Co7Zr4Ge6 [Im-3m, no. 229], indium substituting for zirconium (In_Zr), 1 in 8 | MS1 | DOS near EF (about ±0.4 eV): 0.535 states/eV per atom
Al3NiPt2 [P-4m2, no. 115] | DFT-LDA | DOS near EF (about ±0.4 eV): 0.505 states/eV per atom
InSiTe3 [P-31m], sheet, 3 layers | DFT-LDA | calculated minimum direct energy gap: 0.548 eV
Sn2Ca6NS [Fm-3m, no. 225], aluminum substituting for tin (Al_Sn), 1 in 8 | r2SCAN+rVV10 | DOS near EF (about ±0.4 eV): 0.465 states/eV per atom
(100)-oriented Hg3SSe2 surface [Cmc21, no. 36], 6.4 Å film | PET-OMat-S+D3(BJ) (machine-learned potential) | surface energy per unit area: 0.30 J m⁻²
ordered Mg0.5Zn0.5In2O4 [R3m, no. 160] | MACE-MPA-0 (machine-learned potential) | bulk modulus K: 134 GPa
Al5NiLa3 [P31m, no. 157] | BEEF-vdW | DOS near EF (about ±0.4 eV): 0.696 states/eV per atom
(11-20)-oriented ordered Ba0.5Sr0.5Te surface [R3m, no. 160], 4.7 Å film | HSE06 hybrid DFT | calculated minimum direct energy gap: 2.542 eV
(110)-oriented HgF2 surface [Fm-3m, no. 225], 21.5 Å film | r2SCAN meta-GGA | E_vac − E_VBM: 7.61 eV
SnAg2MgTe2Se2 [Fmm2, no. 42] | DFT-LDA (remark: doubtful: it includes the strain energy of another functional's geometry) | formation energy: -0.28 eV atom⁻¹
TlPS3 [Immm, no. 71] | HSE06 hybrid DFT | unit-cell parameter a: 7.120 Å | cell parameter along the b axis: 8.373 Å | c lattice constant: 9.111 Å [measured: a = 6.892, b = 7.932, c = 9.019 Å (diffraction, on the paper's own axes)]
Ni4Fe3 [Immm, no. 71] | DFT (PBEsol) | formation energy: -0.05 eV atom⁻¹